r²SCAN run on Hf₃SnS₄Se₄ in P3m1, Sb-on-S substitution (site 2 of 4), 1 out of 12 finished: calculated maximum gap around the Fermi energy = 0.201 eV, calculated HOMO-LUMO gap = 0.000 eV
mBJ run on GeSi7 in Cm finished: calculated maximum gap around the Fermi energy = 1.211 eV, calculated HOMO-LUMO gap = 1.211 eV
GGA-PBEsol run on Ba3SbO6 in R-3, Bi substituting for Sb, 1 in 4 finished: mean density of states in a window of roughly ±0.4 eV centred on E_F = 0.828 states/eV per atom
GGA-PBEsol run on V₁₂Al₃Ge in Pmmm, neutral vanadium-on-Al antisite defect (site 2 of 2), simulation box of 32 atoms finished: mean density of states in a window of roughly ±0.4 eV centred on E_F = 1.267 states/eV per atom
optB88-vdW run on Sr₂HFCl₂ in P4̄m2, I-on-Cl substitution, 1 out of 16 finished: substitution energy E_sub = 1.51 eV
LDA run on Sc4Pt2AuAg in R-3m, (11-20) surface, 4.7 Å film finished: E_vac − E_F = 3.33 eV
MS-PBEl run on CaPdBi in F4̄3m finished: mean density of states in a window of roughly ±0.2 eV centred on E_F = 0.684 states/eV per atom, mean carrier speed at the Fermi energy = 4.945 10⁵ m/s
GLLB-SC run on WMoS2Te2 in Pm (remark: doubtful) finished: average electron effective mass = 0.90 m₀
r²SCAN run on LaPt₄CuGa₂ in R3̄m finished: formation energy from the elements = -0.78 eV/atom
GGA-PBEsol run on YPt₂Al(112̄0) surface in R3̄m, 8.7 Å thick film finished: calculated band-gap energy = 0.00 eV
PET-OMat-S (machine-learned potential) run on RuCo₂AlC in P4/mmm finished: G_H = 125.9 GPa, VRH Young's modulus = 318.2 GPa, elastic tensor component C11 = 415.5 GPa, elastic tensor component C12 = 117.4 GPa, elastic tensor component C13 = 113.4 GPa, elastic tensor component C33 = 506.9 GPa
LDA run on BaIrSnGe(1 0 0) surface in P4/nmm, 6.3 Å thick film (remark: doubtful: it includes the strain energy of another functional's geometry) finished: γ_surf = 1.01 J m⁻²
GGA-PBEsol run on Zr₂Te in C2/m, neutral vacant Te site (site 2 of 2), simulation box of 36 atoms finished: mean density of states in a window of roughly ±0.4 eV centred on E_F = 0.920 states/eV per atom
HSE run on SrCuSb in P63/mmc finished: calculated band-gap energy = 0.50 eV
r²SCAN run on SiBiTe3 in R-3 finished: calculated direct band gap = 1.115 eV; vs expt.: band gap 0.25 eV (infrared absorption edge)
r²SCAN run on Cs₂LiBi in Cmcm, Sn-on-Bi substitution, 1 out of 8 finished: unit-cell edge length a = 11.84 Å, unit-cell edge length b = 9.067 Å, c-axis lattice parameter = 6.897 Å, average distance from the impurity site to the 2 nearest atoms = 2.793 Å, relative variation of the volume per atom = 0.353 %
r²SCAN run on ScTaFe4 in F-43m, Hf substituting for Ta, 1 in 4 finished: mean density of states in a window of roughly ±0.4 eV centred on E_F = 0.504 states/eV per atom, spin polarization ratio near the Fermi energy = 7.39 %, maximum atom-resolved spin moment = 2.462 μ_B
SevenNet-l3i5 (machine-learned potential) run on BaMgAg in P4/nmm finished: K_0 = 20 GPa
rVV10 run on Ti2TaW2Mo4 in C2/m, (100) surface, 6.4 Å film (remark: doubtful: it includes the strain energy of another functional's geometry) finished: γ_surf = 3.29 J m⁻²
r2SCAN+D3(BJ)-ATM run on ordered Cd₀.₃₇₅Zn₀.₆₂₅Te in Pmm2, Cl-on-Te substitution (site 5 of 6), 1 out of 16 (remark: doubtful) finished: substitution energy E_sub = 0.41 eV
LDA run on ordered W₁.₅Mo₀.₅Cr(1 0 1) surface in P4/mmm, 11.6 Å thick film finished: mean density of states in a window of roughly ±0.2 eV centred on E_F = 0.951 states/eV per atom
GGA-PBEsol run on MgRu₂Al₃ in P4/mmm, Pb-on-Mg substitution, 1 out of 9 finished: mean density of states in a window of roughly ±0.4 eV centred on E_F = 0.277 states/eV per atom
SOGGA run on BaSrMg2Bi4 in I4mm, (100) surface, 4.6 Å film finished: EA = 3.76 eV
LAK run on FrICl₂(112̄0) surface in R3̄m, 9.5 Å thick film finished: ionization potential = 6.14 eV
r²SCAN run on NbW₆Mo in P4/mmm, neutral Mo-on-W antisite defect (site 3 of 3), 32-atom simulation cell, with respect to the elemental phases finished: formation energy = -0.03 eV
r²SCAN run on At (astatine), Se at a substitutional site in a sheet, 1 out of 32 finished: thickness between the outermost atoms = 0.000 Å
r2SCAN+D3(BJ) run on ScS₃ in P2₁/m (remark: doubtful) finished: mean density of states in a window of roughly ±0.4 eV centred on E_F = 0.165 states/eV per atom
r²SCAN run on AlSiP₃(0 0 1) surface in Pnma, 9.1 Å thick film finished: calculated direct band gap = 0.755 eV
r²SCAN run on TiMnIrSn(1 1 0) surface in F4̄3m, 8.7 Å thick film (remark: doubtful) finished: maximum atom-resolved spin moment = 4.242 μ_B
HSE run on WZ gallium(III) arsenide finished: calculated band-gap energy = 1.35 eV; vs expt.: GaAs (F-43m): band gap 1.42 eV (300 K, bulk)
LDA run on RuOsTe₄(1 1 0) surface in P2/m, 12.8 Å thick film finished: EA = 4.36 eV
r2SCAN+D3(BJ) run on Mg₂VBr₆ in C2/m (remark: doubtful: differences from other cells or methods may come from unequal k-meshes, smearings or other settings) finished: harmonic mean of the directional hole effective masses = 3.774 m₀